Calculated properties

Crystal & Symmetry & System & Functional & Remark & Result & experiment \\
\hline
Sr$_2$Y & I4/mmm & - & HSE & doubtful: the average over energy may be far from the value at the Fermi level itself, and can even change the other way & near-Fermi-level density of states (DOS, window half-width ≈ 0.2 eV) 1.370 states/eV per atom & - \\
ScVB$_4$ & P6/mmm & - & HSE & - & near-Fermi-level density of states (DOS, window half-width ≈ 0.2 eV) 0.155 states/eV per atom & - \\
HfV$_2$S$_3$Se$_3$ & P3m1 & on the lattice of HfSn2S3Se3 & r2SCAN+D3(BJ) & - & near-Fermi-level density of states (DOS, window half-width ≈ 0.2 eV) 0.470 states/eV per atom; DOS spin polarization near E$_F$ 77.38 %; maximum spin magnetic moment on a single atom 1.519 μ_B & - \\
ZrCuIn$_5$ & P4/mmm & - & HSE & - & near-Fermi-level density of states (DOS, window half-width ≈ 0.2 eV) 0.431 states/eV per atom & - \\
Ge$_3$Si$_2$C & P3m1 & +2.4% biaxial strain in the (11-20) plane, other dimensions held & GGA-PBEsol & - & near-Fermi-level density of states (DOS, window half-width ≈ 0.2 eV) 0.096 states/eV per atom; strain-induced change in total energy 14.37 meV atom⁻¹; direction-averaged in-plane stress σ$_{ip}$ (positive for tension) 5.006 GPa & - \\
hexagonal MnCoGe & - & +3% uniaxial strain along [11-20] & r²SCAN & - & near-Fermi-level density of states (DOS, window half-width ≈ 0.2 eV) 0.386 states/eV per atom; DOS spin polarization near E$_F$ 0.98 %; maximum spin magnetic moment on a single atom 3.676 μ_B; strain-induced change in total energy 7.259 meV atom⁻¹; stress along the uniaxial loading direction (positive for tension) 6.200 GPa & MnCoGe (hexagonal Ni2In-type, P63/mmc): ordered moment = 2.4 μB (for Mn, NMR) \\
HfGaS & P4/nmm & - & r2SCAN-L & - & near-Fermi-level density of states (DOS, window half-width ≈ 0.2 eV) 0.365 states/eV per atom & - \\
LaZnSn2 & P4/nmm & - & HISS & - & near-Fermi-level density of states (DOS, window half-width ≈ 0.2 eV) 0.414 states/eV per atom; arithmetic mean of the Voigt and Reuss shear moduli 38.72 GPa; VRH-averaged elastic modulus E 96.02 GPa; elastic stiffness coefficient c$_{11}$ 120.2 GPa; elastic stiffness coefficient c$_{12}$ 38.47 GPa; elastic stiffness coefficient c$_{13}$ 42.29 GPa & - \\